Computed values

[DFT-PBEsol] SnPtS4, sheet: electron affinity = 4.84 eV
[HSE03] Li2TaNbO6 [R3] (remark: doubtful: it includes the strain energy of another functional's geometry): energy of mixing from LiTaO3 and LiNbO3 in the R3c structure = 2.119 meV/atom
[DFT-PBE] cubic Li2 Pt1 Sb1 [#216], (110)-oriented surface, 4.5 Å film: calculated band gap = 0.00 eV
[DFT-PBEsol] rhombohedral C1 Ga4 [#166]: density of states within about 0.4 eV of the Fermi level = 0.302 states/eV per atom
[PBE+D3(BJ)] Sb2 Se2 Te1, free-standing 2D crystal, under +1.5% of biaxial strain in its plane (remark: doubtful): ionization potential = 5.12 eV
[PBE+D3] tetragonal Ge1 S2 [#137], free-standing 2D crystal, 2 layers: calculated smallest direct gap = 1.514 eV
[r2SCAN+rVV10] rhombohedral Cl3 Sc1 [#148], free-standing 2D crystal, 4 layers: hole mass (harmonic mean over directions) = 4.736 m_e
[MACE-MPA-0 (machine-learned potential)] cubic ZnIn₂S₄: formation energy = -0.63 eV per atom
[DFT-PBEsol] orthorhombic Ge1 O4 Sn1 [#31]: lattice constant a = 3.066 Å, lattice constant b = 9.232 Å, lattice constant c = 4.575 Å
[DFT-PBEsol] hexagonal Ag2 Th1 [#191], (112̄0)-oriented surface, 12.0 Å film: work function = 3.85 eV
[DFT-PBE] wurtzite AlN [P63mc], (11-20) surface, 6.3 Å film: calculated band gap = 2.74 eV [lab value: bulk AlN (2H, P63mc): band gap 6.2 eV (300 K)]
[DFT-PBEsol] hexagonal Ir1 Mo1 [#187]: density of states within about 0.2 eV of the Fermi level = 0.744 states/eV per atom, mean Fermi velocity = 5.991 10⁵ m/s
[DFT-PBE] orthorhombic PtGe, (100)-oriented surface, 11.6 Å film: mean distance to the nearest neighbour = 2.505 Å, distance between the film's outermost nuclei = 10.82 Å, shortest distance between two atoms = 2.463 Å
[PBE0@PBE] Hf3ZrSe8 [C2/m], sheet, 2 layers: electron affinity = 4.39 eV
[SevenNet-0 (machine-learned potential)] Si2N2O [Cmc21]: shear modulus (Hill average) = 89.40 GPa, Young's modulus (Hill average) = 220.7 GPa, Poisson's ratio (Hill average) = 0.234, longitudinal speed of sound in a polycrystal = 9.710 km/s, transverse speed of sound in a polycrystal = 5.720 km/s, elastic Debye temperature = 820.3 K [lab value: shear modulus 100 GPa (ceramic, 99.6% dense), Young's modulus 230 GPa (ceramic, extrapolated to zero porosity, MgO additive, ultrasonic phase comparison), Poisson's ratio 0.2 (polycrystal, 100% dense, ultrasonic pulse-echo overlap and resonance)]
[DFT-PBEsol] trigonal Ca1 Cd2 P2 [#164], (112̄0)-oriented surface, 4.3 Å film: electron affinity = 3.55 eV
[MACE-MPA-0 (machine-learned potential)] LiGaSSe [P3m1]: volume = 18.1 Å³ per atom
[HSEsol] In1 N1, (101̄0)-oriented surface, 6.2 Å film: calculated smallest direct gap = 1.337 eV [lab value: bulk In1 N1 (P63mc): band gap 0.7 eV (photoluminescence)]
[DFT-PBEsol] monoclinic Al2 Ga2 O8 Si1 [#12], (001)-oriented surface, 7.4 Å film: mean distance to the nearest neighbour = 1.800 Å, distance between the film's outermost nuclei = 6.807 Å, shortest distance between two atoms = 1.747 Å
[PET-OMat-S (machine-learned potential)] trigonal As5 Ga3 In3 Sb1 [#156], neutral vacancy on the Ga sublattice (V_Ga) (site 1 of 3), 36-atom cell, from the pure elements: formation energy = 2.81 eV
[DFT-PBEsol] monoclinic Al1 Ga2 Sb3 [#8]: volume = 28.8 Å³ per atom
[PBE+D3] Sn4SSe7 [Pm]: mean electron effective mass = 0.28 electron masses
[DFT-PBE] rhombohedral Pd1 Pt1 Si4 [#166], (112̄0)-oriented surface, 6.5 Å film: density of states within about 0.2 eV of the Fermi level = 0.548 states/eV per atom
[PET-MAD-S 1.6 (machine-learned potential)] trigonal Al1 As1 Ga1 N1 [#156]: formation energy = -0.46 eV per atom